DFT results

Within DFT-PBE, cubic perovskite PbSnO3 (Pm-3m) is found to have a me* of 0.23 m₀.
Within DFT-PBEsol, AlBAs2 (I212121) (uniaxial [001] strain of -3%) is found to have a mh* (harmonic average over directions) of 0.246 m₀, a strain-induced change in total energy of 4.867 meV per atom and a stress along the uniaxial loading direction (positive for tension) of -2.797 GPa.
Within DFT-PBE, InBiS2 (P-6m2) (external pressure of 3 GPa) (remark: doubtful) is found to have a density of states within about 0.2 eV of the Fermi energy of 0.217 states/eV per atom.
Cs3SbAsI9 (P3m1) was studied in HSE06@PBE, where its calculated direct band gap equals 2.093 eV.
Within DFT-PBEsol, Ti3GeO4 (Imm2) is found to have a density ρ of 5.490 g/cm³, a mean NN distance of 2.081 angstrom, a lattice constant a of 2.763 angstrom, a unit-cell edge length b of 12.09 angstrom, a lattice constant c of 5.074 angstrom and an average distance from the Ge site to its 4 nearest neighbors of 2.359 angstrom.
Y3AlO6 (R3) was studied in HSE06@PBE, where its calculated direct band gap equals 6.481 eV.
GeTaNbO6 (P42nm) was studied in PET-OMat-S (machine-learned potential), where its lowest optical-branch frequency at the BZ center (negative for an imaginary mode) equals -98.17 cm⁻¹.
Within rev-vdW-DF2, zinc-blende InP ((001) in-plane biaxial strain of -1%) is found to have an average volume per atom of 25.8 Å³/atom. In the lab, unstrained InP (F-43m) shows a volume of 25.41 Å³/atom (diffraction).
WAl4 (Cm) ((010) in-plane biaxial strain of +0.5%) was studied in PET-OMat-S (machine-learned potential), where its average volume per atom equals 16.2 Å³/atom.
Within PBE+D3, hcp Au (P63/mmc) ((11-20) in-plane biaxial strain of -0.8%) (remark: without LO-TO splitting) is found to have a highest-frequency Γ mode without LO–TO splitting of 152 cm⁻¹.
Co3NiB2 (Fmm2) was studied in WC, where its total magnetic moment per atom equals 0.43 μB per atom.
InGaAsBi (R3m) was studied in r²SCAN+SOC, where its Hill-averaged shear modulus GH equals 23.85 GPa, its modulus of elasticity (Hill average) equals 61.17 GPa, its elastic modulus C11 equals 83.42 GPa, its elastic modulus C12 equals 30.91 GPa, its elastic modulus C13 equals 26.60 GPa and its elastic modulus C33 equals 86.93 GPa.
Within LDA+U, ordered Hf0.5Ti0.5O2 (I-4m2) is found to have a calculated direct band gap of 2.830 eV.
GaAl4P3As2 (Imm2) (+2% biaxial strain in the (001) plane) was studied in DFT-PBE, where its mh* (harmonic average over directions) equals 0.263 m₀, its strain-induced change in total energy equals 6.186 meV per atom and its half-trace of the in-plane stress tensor (compression negative) equals 2.246 GPa.
Within DFT-PBE, LiMg (P-6m2) ((10-10) plane strained biaxially by +1.5%, remaining dimensions unchanged) is found to have a mean NN distance of 3.126 angstrom, a smallest first-neighbour distance of lithium of 3.126 angstrom and a d_max from Li to its first coordination shell of 3.161 angstrom.
Within PET-OMAD-S (machine-learned potential), cubic perovskite CaTiO3 is found to have an average volume per atom of 11.3 Å³/atom. When CaTiO3 (Pnma) is measured, the volume is 11.17 Å³/atom (diffraction).
InSn (P63/mmc) ((11-20) in-plane biaxial strain of +0.5%) was studied in PBE+D3, where its calculated Eg equals 0.00 eV. In experiments on unstrained InSn (phase not stated), the band gap is 0 eV (a metal, no gap).
Within DFT (LDA), MgAl2O4 spinel is found to have an average volume per atom of 9.3 Å³/atom. Experiment gives MgAl2O4 (Fd-3m) a volume of 9.87 Å³/atom (diffraction).
Within PET-OMat-S (machine-learned potential), Ga2AlAs3 (Cm) (Cm configuration, 50% heteroatomic pairs) is found to have an average volume per atom of 23.7 Å³/atom.
Within MACE-MPA-0 (machine-learned potential), antifluorite Mg2Sn (in the Mg2Pb lattice) is found to have a Hill-averaged shear modulus GH of 17.45 GPa, a modulus of elasticity (Hill average) of 43.98 GPa, an elastic modulus C11 of 49.80 GPa, an elastic modulus C12 of 20.95 GPa, an elastic modulus C44 of 19.81 GPa and a Poisson's ratio νH in the Hill approximation of 0.260. As measured, unstrained Mg2Sn (Fm-3m) has a shear modulus of 34.2 GPa (single crystal, isotropic average of measured single-crystal elastic constants), a C11 of 82.4 GPa (300 K), a C12 of 20.8 GPa (300 K) and a C44 of 36.6 GPa (sound velocities).
LaScTa2O8 (P2) was studied in DFT-PBEsol, where its calculated Eg equals 3.87 eV.
ordered W0.5Mo0.5Al5 (P312) (+1.5% uniaxial deformation along [1-100], cell otherwise fixed) was studied in DFT (LDA), where its density of states within about 0.4 eV of the Fermi energy equals 0.185 states/eV per atom, its strain-induced change in total energy equals 2.553 meV per atom and its stress along the uniaxial loading direction (positive for tension) equals 3.656 GPa.
IrRhCo2 (Cm) (+2% uniaxial deformation along [010], cell otherwise fixed) was studied in DFT-PBEsol, where its mean NN distance equals 2.537 angstrom, its smallest first-neighbour distance of rhodium equals 2.542 angstrom and its d_max from Rh to its first coordination shell equals 2.675 angstrom.
Within DFT-PBEsol, MgZn2Se3 (Imm2) is found to have a mh* (harmonic average over directions) of 0.302 m₀.
Within DFT-PBE, In2Al3BN6 (P3m1) (in the Ga2Al3BN6 lattice) is found to have a mh* (harmonic average over directions) of 0.941 m₀.
Na2CuNbO4 (P-6m2) (external pressure of 3 GPa) was studied in DFT-PBE, where its density of states within about 0.2 eV of the Fermi energy equals 0.210 states/eV per atom.
Ge2Si (Imm2) (external pressure of 8 GPa) was studied in DFT-PBE (remark: doubtful), where its me* equals 0.26 m₀.
Within PET-OMat-S (machine-learned potential), Li2AgSn (F-43m) (remark: without LO-TO splitting) is found to have a highest-frequency Γ mode without LO–TO splitting of 317 cm⁻¹.
TaNbC2 (P4/mmm) (at 2.5 GPa) was studied in DFT-r2SCAN, where its relative change in volume ΔV/V0 equals -0.755 %.
Cr2SiO4 (Fddd) (+3% uniaxial strain along [001], other dimensions held) was studied in DFT (LDA), where its total magnetic moment per atom equals 0.00 μB per atom.
Within PET-MAD-S 1.6 (machine-learned potential), Hf3Ru3As2P (P-6) ((11-20) in-plane biaxial strain of +1.5%) is found to have an average volume per atom of 16.0 Å³/atom.
Within DFT (LDA), ordered NiGe0.25Si0.75 (R3) ((0001) in-plane biaxial strain of +1%) is found to have a density of states within about 0.2 eV of the Fermi energy of 0.330 states/eV per atom, a strain-induced change in total energy of 1.839 meV per atom and a half-trace of the in-plane stress tensor (compression negative) of 2.526 GPa.